First-principles data

Crystal & Symmetry & System & experiment & Theory & Remark & Formation enthalpy [eV per atom] \\
\hline
Mn3Cd3O8 & C2/m & - & - & DFT (PBEsol) & - & -1.45 \\
Mn$_3$Pr$_2$Sb$_4$S$_{12}$ & Cm, #8 & - & - & DFT (PBE) & - & -1.05 \\
Cu$_2$Ni & Fm-3m, #225 & - & - & DFT (PBE) & - & 0.43 \\
BiNaLi$_2$ & Fm-3m, #225 & - & - & DFT (PBEsol) & - & -0.54 \\
Cd2HfSnO6 & C2/m & - & - & SevenNet-0+D3(BJ) (machine-learned potential) & - & -2.07 \\
aluminum nitride & P6$_3$/mmc, #194 & initially NiAs-type & AlN (hexagonal, P63mc): formation enthalpy -318 kJ/mol (298.15 K) & SCAN & - & -1.38 \\
TiZrS$_2$Se$_2$ & P3m1, #156 & - & - & PBE+D3(BJ) & - & -1.37 \\
Ge$_3$S$_2$Se & P-3m1, #164 & - & - & MACE-MPA-0 (machine-learned potential) & - & -0.20 \\
Au$_4$NCl & I-4m2, #119 & - & - & DFT-LDA & doubtful: it includes the strain energy of another functional's geometry & 0.52 \\
rhombohedral aluminum carbide & R-3m, #166 & - & formation enthalpy -207 kJ/mol (at 298 K, by solution calorimetry) & DFT (PBEsol) & - & -0.11 \\
BiCo$_3$InS$_2$ & R-3m, #166 & - & - & DFT (PBEsol) & - & -0.35 \\
AlAgO3 & Pm-3m & - & - & MACE-MPA-0 (machine-learned potential) & - & 0.01 \\
Zr$_2$As$_3$PS$_{12}$ & Pm, #6 & - & - & DFT (PBE) & - & -0.51 \\
Th$_2$N$_2$S & I4/mmm, #139 & - & - & SevenNet-0+D3(BJ) (machine-learned potential) & - & -2.01 \\
HfZrO4 & P21/m & - & - & DFT (PBE) & - & -3.47 \\
SnPbBa$_2$O$_6$ & P4/mmm, #123 & - & - & DFT (PBEsol) & - & -2.06 \\